DFT results

crystal & space group & theory & εs & expt. \\
\hline
monoclinic K2Mo3O10 & C2/c & LDA & 8.6 & static permittivity 5.6 (ceramic, microwave frequency, sintered at 520 °C) \\
cubic AlAs & - & B3LYP & 10.2 & static permittivity 10.1 (zincblende, 300 K) \\
ceria (CeO2) & Fm-3m & PBE0 & 27.6 & static permittivity 26 (cubic) \\
CuB2O4 & I-42d & RPBE & 8.2 & static permittivity 5.3 (tetragonal, ceramic, 293 K, terahertz time domain spectroscopy) \\